Experiment gives CaWO4 (I41/a) a volume of 13.04 Å³/atom (298 K, diffraction).
Task: estimate the HSE06 result for tetragonal calcium wolframate.
Answer: volume 13 Å³ per atom

Task: estimate the OFR2 result for F6 In2 Mn1 Zn1 [Fm-3m, no. 225].
Answer: electron effective mass 0.44 electron masses